Task: estimate the rev-vdW-DF2 result for C$_{8}$H$_{6}$N$_{2}$O$_{2}$Se$_{4}$ [P$\bar{1}$] (+1.6% equibiaxial strain in (100)).
Answer: computed direct gap E$_{g}$,dir 0.736 eV

Q: What does r²SCAN give for TaHg$_{5}$ [P4/mmm] (remark: doubtful: it relaxed to a cell whose proportions differ from the given one's by over 8%)?
A: The cell volume per atom is 23.3 Å^3/atom.

Q: What does PBEsol give for Zr$_{3}$PbC [Cmcm]?
A: The cell volume per atom is 19.0 Å^3/atom.

Task: estimate the mBEEF result for Mo$_{2}$CoB$_{2}$ [Immm] (remark: doubtful: it includes the strain energy of another functional's geometry).
Answer: formation energy per atom -0.42 eV/atom

Q: What does PBEsol give for WIrCo2 [Cmcm] (-0.8% biaxial strain in the (010) plane)?
A: The a is 5.250 Å, the cell length b is 8.998 Å, the c-axis length is 4.117 Å, the mass density is 16.87 g cm⁻³, the mean NN distance is 2.517 Å and the shortest W–neighbor distance in the first coordination shell is 2.524 Å.

Q: What does r²SCAN give for LaSc$_{3}$O$_{6}$ [Imm2] (+1% biaxial strain parallel to (010), zero out-of-plane strain)?
A: The electron effective mass m* is 2.08 m_e.

Q: What does PBEsol give for PdAu$_{6}$Al [P4/mmm]?
A: The mean density of states in a window of roughly ±0.4 eV centred on E$_{F}$ is 0.341 states/eV per atom.

Q: What does PBEsol give for CaHfN$_{2}$ [Pmmn] (remark: doubtful)?
A: The electron effective mass m* is 0.33 m_e.

Measurements on Zr3Au (Pm-3n) find a volume of 20.64 Å³/atom (diffraction).
Task: estimate the PBEsol result for A15 Zr$_{3}$Au.
Answer: cell volume per atom 20.2 Å^3/atom

Q: What does r²SCAN give for C14H8Se2 [P21/c] (on the lattice of C14H8S2) (remark: doubtful)?
A: The direction-averaged hole mass m$_{h}$ (harmonic mean) is 4.256 m_e.

Task: estimate the PET-OMat-S+D3(BJ) (machine-learned potential) result for PbZnTe$_{2}$ [R3m] (+2% equibiaxial strain in (0001)).
Answer: lowest zone-center optical phonon frequency (negative if imaginary) 22.65 1/cm

Task: estimate the HSE06 result for La$_{4}$Pt$_{2}$Pd$_{2}$As$_{3}$P [Pmm2] (remark: doubtful: it includes the strain energy of another functional's geometry).
Answer: total energy with respect to the Imm2-ordered phase 0.193 meV/atom

Measurements on LaScO3 (Pnma) find a band gap of 6.0 eV (onset of optical conductivity).
Task: estimate the HSE06 result for LaScO$_{3}$ [P3m1].
Answer: computed energy gap 5.13 eV

Q: What does PBEsol give for AuGaO$_{2}$ [P6$_{3}$/mmc]?
A: The mean density of states in a window of roughly ±0.2 eV centred on E$_{F}$ is 0.092 states/eV per atom.

Q: What does PBEsol+SOC give for GdPdGa [P$\bar{6}$2m]?
A: The mean density of states in a window of roughly ±0.2 eV centred on E$_{F}$ is 0.718 states/eV per atom, the largest on-site spin moment is 6.763 μB and the maximum absolute local orbital moment is 0.049 μB.

Q: What does vdW-DF2 give for CoRuBr$_{6}$ [C2/m]?
A: The mean density of states in a window of roughly ±0.2 eV centred on E$_{F}$ is 0.586 states/eV per atom, the spin polarisation of the electronic states near the Fermi level is -74.97 % and the largest on-site spin moment is 1.153 μB.

Task: estimate the rMS-RPBEl result for YSc4GaN6 [P3m1].
Answer: direction-averaged hole mass m$_{h}$ (harmonic mean) 0.626 m_e

Task: estimate the optB88-vdW result for Ca$_{4}$H$_{6}$BrCl [C2/m].
Answer: computed energy gap 1.83 eV

Q: What does HSE06 give for HgMg$_{4}$S$_{5}$ [I$\bar{4}$] (+1.5% axial strain in the [110] direction)?
A: The computed direct gap E$_{g}$,dir is 3.416 eV, the direction-averaged hole mass m$_{h}$ (harmonic mean) is 0.682 m_e, the strain energy per atom is 0.722 meV/atom and the longitudinal stress in uniaxial tension (+) or compression (−) is 0.688 GPa.

In the lab, unstrained MnSO4 (orthorhombic, Cmcm) shows an ordered moment of 4.8 μB (for Mn, 4.2 K).
Task: estimate the HSEsol result for α-MnSO$_{4}$ (-1.2% equibiaxial strain in (001)).
Answer: largest on-site spin moment 4.626 μB

Q: What does HSE06 give for Y$_{2}$Co$_{6}$Al$_{3}$B [P$\bar{6}$m2] (-3% axial strain in the [0001] direction) (remark: doubtful)?
A: The spin polarisation of the electronic states near the Fermi level is 52.16 %, the strain energy per atom is 6.145 meV/atom and the longitudinal stress in uniaxial tension (+) or compression (−) is -3.905 GPa.

Q: What does PBEsol give for Ti2MnFeNi2Al2 [P-4m2]?
A: The cell volume per atom is 12.2 Å^3/atom.

Q: What does HSE06 give for Pt2Ge2TeSe [P21] (-1% uniaxial strain along [010])?
A: The a is 6.163 Å, the cell length b is 6.093 Å, the c-axis length is 6.165 Å, the mass density is 10.65 g cm⁻³, the mean NN distance is 2.509 Å and the shortest Te–neighbor distance in the first coordination shell is 2.607 Å.

Q: What does PET-MAD-S 1.6+D3(BJ) (machine-learned potential) give for AgAlP$_{2}$SeS$_{5}$ [P1] (remark: without LO-TO splitting)?
A: The maximum zone-center phonon frequency (no LO-TO splitting) is 530 1/cm.